Calculated properties

Within r²SCAN, Al3CO2 (space group #14) is found to have a volume of 12.6 Å³ per atom. Within r²SCAN, MoSr3LiO6 (space group #15) is found to have a volume of 13.8 Å³ per atom. Within r2SCAN+U+rVV10, TiSbCO5 (space group #12) is found to have a volume of 14.0 Å³ per atom. Within r2SCAN+rVV10, CrIn2Te6 (space group #1) is found to have a volume of 32.8 Å³ per atom. Within r²SCAN, MoC (space group #38) is found to have a volume of 10.3 Å³ per atom. Within r²SCAN, PbAgSc (space group #194) is found to have a volume of 22.0 Å³ per atom. BiNbO5 (space group P2) was studied in r2SCAN+rVV10, where its volume equals 14.6 Å³ per atom. Sc2LaGe3 (space group #2) was studied in r²SCAN, where its volume equals 22.1 Å³ per atom. Within r2SCAN+rVV10, Sb3Te5 (space group #13) is found to have a volume of 33.2 Å³ per atom. AgSbO3 (space group C2/m) was studied in r2SCANh, where its volume equals 14.0 Å³ per atom. Experiment gives AgSbO3 (Fd-3m) a volume of 13.44 Å³/atom (298 K, diffraction). Pt2LaGe (space group #194) was studied in r²SCAN, where its volume equals 20.9 Å³ per atom. Within r²SCAN, BaTe (space group #63) is found to have a volume of 41.1 Å³ per atom. When BaTe (Fm-3m) is measured, the volume is 42.62 Å³/atom (diffraction).